Calculated properties

r2SCAN gives Pb2(PO4)I (space group P-1) a theoretical smallest valence-to-conduction band separation at the same k-point of 3.34 eV.
r2SCAN+rVV10 predicts that tetragonal Fe2AgNaSe4 (space group I-4) has a theoretical smallest valence-to-conduction band separation at the same k-point of 1.04 eV.
HSEsol predicts that orthorhombic Zn2BaSb2 (space group Pnma) has a theoretical smallest valence-to-conduction band separation at the same k-point of 0.27 eV, a density ρ of 6.31 g/cc and an energy relative to competing phases of -68 meV per atom.
HSE06 gives monoclinic HfLaF7 (space group P2_1/m) a theoretical smallest valence-to-conduction band separation at the same k-point of 9.30 eV.
HSE06 predicts that monoclinic Pt2BiKO6 (space group C2/m) has a theoretical smallest valence-to-conduction band separation at the same k-point of 1.57 eV.
PBE predicts that monoclinic YSi3N5 (space group P2_1) has a theoretical smallest valence-to-conduction band separation at the same k-point of 2.98 eV.
r2SCAN+U gives orthorhombic CoK2O3 (space group Cmce) a theoretical smallest valence-to-conduction band separation at the same k-point of 1.82 eV.
r2SCAN gives monoclinic Cd3K7Rb3O8 (space group Cm) a theoretical smallest valence-to-conduction band separation at the same k-point of 1.55 eV.
HSE06 predicts that alpha-NaVO3 (space group C2/c) has a theoretical smallest valence-to-conduction band separation at the same k-point of 4.88 eV. Experimentally, it has a band gap of 3.1 eV (powder, 295 K, diffuse reflectance).
r2SCAN+rVV10 gives tetragonal CuNa3Se2 (space group P4_2/mcm) a theoretical smallest valence-to-conduction band separation at the same k-point of 2.11 eV.
r2SCAN+rVV10 predicts that monoclinic LiPH3Cl (space group Pc) has a theoretical smallest valence-to-conduction band separation at the same k-point of 5.23 eV.
HSE06 gives triclinic AuCaF7 (space group P-1) a theoretical smallest valence-to-conduction band separation at the same k-point of 4.00 eV.